First-principles data

r2SCAN run on intermetallic Cu2IrAl3 (P4/mmm) finished: E_form = -0.5 eV atom⁻¹
LAK run on CTe2 (P4_2/mnm) (remark: doubtful) finished: electron effective mass m* = 0.60 m_e
PBEsol run on Al6As5Sb (Pm) finished: volume = 24 Å^3/atom
PET-OMAD-S (machine-learned potential) run on YCuSnS3 (P21/m), +3% biaxial strain in the (001) plane finished: total energy per atom referenced to zero strain = 8.490 meV atom⁻¹, mean biaxial stress (tension positive) = 2.094 GPa
r2SCAN-L run on tantalum tungsten molybdenum phosphide TaW4MoP6 (P3m1) finished: N(E) within ~0.4 eV of EF = 0.762 states/eV per atom
r2SCAN+D3(BJ) run on α-CF4 (C2/c), at 3 GPa finished: electron effective mass m* = 0.65 m_e
GW (G0W0 from r2SCAN) run on SeTe2 (R3m), biaxial ε∥ = -1.2%, (0001) plane finished: theoretical lowest direct bandgap = 1.075 eV
SCAN0 run on francium manganese arsenide FrMnAs (P4/nmm) finished: net spin moment = 0.0 Bohr magnetons per atom
OFR2 run on CGa2NY6 (P4/mmm) finished: E_form = -0.9 eV atom⁻¹
r2SCAN+rVV10 run on GeP4S7 (P-3m1) finished: theoretical lowest direct bandgap = 0.352 eV
PET-OMat-S (machine-learned potential) run on tantalum niobium ruthenium silicide TaNb3Ru2Si4 (Cm) finished: lowest optical phonon frequency at Γ (imaginary shown as negative) = 78.60 cm^-1
PBEsol run on PrRhNiGeSb (P4/nmm) finished: net spin moment = 0.4 Bohr magnetons per atom
evGW0@r2SCAN run on C12H14N4O6Zn (P-1) finished: theoretical energy gap = 5.8 eV
HSE06 run on magnesium zinc oxide MgZnO2 (C2/m), pressurized to 8 GPa finished: theoretical lowest direct bandgap = 4.338 eV; vs lab value: MgZnO2 (alloy, P63mc): band gap 4.5 eV (film)
r2SCAN run on YZnIn (C2/m) finished: volume = 23 Å^3/atom
rev-vdW-DF2 run on Sb6S4Se2Te3 (Cm) finished: volume = 28 Å^3/atom